Computed values

- In (I-43d), -3% biaxial strain in the (001) plane: PBEsol (remark: doubtful) energy relative to the unstrained cell 5.579 meV/atom
- α-tin: GFN1-xTB (tight binding) volume 34.4 Å³/atom; vs lab value: volume = 34.19 Å³/atom (diffraction)
- HfNF (F-43m), -3.6% uniaxial strain along [111]: PBEsol (remark: without LO-TO splitting) highest zone-center phonon frequency 562 cm-1
- layered LiMoO2 (R-3m): r²SCAN+rVV10 density of states at the Fermi level 0.228 states/eV per atom, mean Fermi velocity 7.692 10⁵ m/s